DFT results

At the PBE level, Au$_{3}$In$_{2}$Sn [C2/m, monoclinic] shows a volume of 23 A^3/atom.
At the PBE level, In$_{2}$GaAl$_{4}$N$_{7}$ [Imm2, orthorhombic] shows a hole effective mass (harmonic mean over directions) of 0.541 mₑ.
According to rev-vdW-DF2, ordered W$_{0.5}$Mo$_{0.5}$S$_{2}$ [P$\bar{6}$m2, hexagonal] has a volume of 18 A^3/atom.
At the PBEsol level, bcc vanadium metal (at 10 GPa) shows a mean density of states in a window of roughly ±0.2 eV centred on E$_{F}$ of 1.627 states/eV per atom, an avg. Fermi velocity v$_{F}$ of 4.310 10⁵ m/s and a melting temperature T$_{m}$ of 2448 K. Measurements on V (Im-3m) at ambient pressure find a melting point of 2190 K.
At the PBE level, Fe$_{3}$CoNi$_{2}$B$_{6}$ [Amm2, orthorhombic] shows a mean density of states in a window of roughly ±0.4 eV centred on E$_{F}$ of 0.490 states/eV per atom, a near-E$_{F}$ spin polarization of -7.87 % and a largest local spin magnetic moment μ$_{spin}$ of 1.041 μ_B.
According to PBEsol, nickel (Ni) [Fm$\bar{3}$m, cubic] (at 12 GPa) has a mean density of states in a window of roughly ±0.2 eV centred on E$_{F}$ of 1.544 states/eV per atom, an avg. Fermi velocity v$_{F}$ of 3.045 10⁵ m/s, a near-E$_{F}$ spin polarization of -78.99 %, a largest local spin magnetic moment μ$_{spin}$ of 0.651 μ_B, a free-carrier plasma energy averaged over all directions of 7.590 eV and a direction-averaged resistivity scaling figure of merit (ρ$_{0λ}$) of 3.742 10⁻¹⁶ Ω m². Measurements on Ni (Fm-3m) find a product of resistivity and mean free path of 18.3 10⁻¹⁶ Ω m² (film, 295 K, by Fuchs' model, Fuchs-Sondheimer fit of resistivity against thickness). Measurements on Ni (Fm-3m) at ambient pressure find an ordered moment of 0.6 μB (for Ni, reduced to saturation at 0 K) and a plasma energy of 4.9 eV.
According to LDA+U, Cd4MnTe5 [Imm2] has a largest local spin magnetic moment μ$_{spin}$ of 4.518 μ_B.
According to PBE, BC8 elemental silicon has a volume of 19 A^3/atom. Measurements on Si (Ia-3) find a volume of 18.26 Å³/atom (diffraction).
At the PBE+D3(BJ) level, In$_{5}$Sb$_{4}$Bi [R3m, rhombohedral] ((0001)-plane biaxial strain: +2.4%, cell clamped out of plane) (remark: doubtful: so small a gap may close between the k-points) shows a computed band-gap energy of 0.0 eV.
According to PBEsol, PbSi$_{4}$CGe$_{4}$ [R3m, rhombohedral] has a volume of 21 A^3/atom.
According to SevenNet-0 (machine-learned potential), sodium indate (NaInO$_{2}$) [R$\bar{3}$m, rhombohedral] has a volume of 16 A^3/atom.
At the PBE+D3(BJ) level, BiSb$_{3}$Te$_{6}$ [Cm, monoclinic] (+2% (001) biaxial strain) shows an E$_{strain}$ of 3.581 meV per atom and an avg. in-plane stress (+ = tension) of 0.828 GPa.
According to SevenNet-0 (machine-learned potential), Co$_{2}$NiSi$_{6}$ [P$\bar{3}$m1, trigonal] (-2.4% (0001) biaxial strain) has a volume of 13 A^3/atom.
According to LDA, Pb$_{2}$TiVO$_{6}$ [P4/mmm, tetragonal] has a magnetic moment of 0.1 μB/atom.
At the MACE-MPA-0 (machine-learned potential) level, SrPbTi$_{2}$O$_{6}$ [I4mm, tetragonal] shows a C$_{11}$ of 279.9 GPa, a C$_{12}$ of 75.43 GPa, a C$_{13}$ of 71.92 GPa, a C$_{33}$ of 79.41 GPa and a C$_{44}$ of -2.84 GPa.
According to PBEsol, Cs2CuInBr6 [Fm-3m] (at 1.5 GPa) has a volume of 29 A^3/atom.
At the r2SCAN level, WReTe$_{4}$ [P$\bar{6}$m2, hexagonal] (at 0.5 GPa) shows a mean density of states in a window of roughly ±0.2 eV centred on E$_{F}$ of 0.298 states/eV per atom, a near-E$_{F}$ spin polarization of 80.16 % and a largest local spin magnetic moment μ$_{spin}$ of 0.861 μ_B.
According to rVV10, TaNbCN [R3m] has a mean density of states in a window of roughly ±0.2 eV centred on E$_{F}$ of 0.292 states/eV per atom and an avg. Fermi velocity v$_{F}$ of 7.861 10⁵ m/s.
At the PBE level, Co$_{2}$Ir [I4/mmm, tetragonal] (in the Co$_{2}$Cu lattice) shows a direction-averaged resistivity scaling figure of merit (ρ$_{0λ}$) of 4.536 10⁻¹⁶ Ω m², a ρλ perpendicular to the c-axis of 4.302 10⁻¹⁶ Ω m² and an out-of-plane (c-axis) ρλ product of 5.090 10⁻¹⁶ Ω m².
According to PBEsol, K$_{3}$TaNb$_{2}$O$_{9}$ [Cm, monoclinic] (-2% (100) biaxial strain) has a volume of 12 A^3/atom.
According to PET-OMAD-S (machine-learned potential), CoAgAl [I4mm, tetragonal] (uniaxial strain ε = -1.6% along [001]) has a volume of 13 A^3/atom.
At the TPSS level, ordered Ta$_{0.125}$Nb$_{0.875}$N [Pmm2, orthorhombic] shows a mean density of states in a window of roughly ±0.4 eV centred on E$_{F}$ of 0.191 states/eV per atom.
At the HSE06+D3(BJ) level, rock-salt cadmium monosulfide [Fm$\bar{3}$m, cubic] shows a computed minimum direct band gap of 3.008 eV. As measured, CdS (P63mc) has a band gap of 2.42 eV (bulk).
According to HSEsol, Sn3ZrSe6Te2 [Pm] has a computed band-gap energy of 0.0 eV.